{"formula": "WSSe", "sg": "P-3m1", "case": "under uniaxial strain of +1.5% in the [11-20] direction", "observed": "WSSe (P3m1): optical gap 1.84 eV (film, 1 layer, photoluminescence band centre)", "xc": "B3LYP", "theoretical electronic band gap [eV]": 1.70}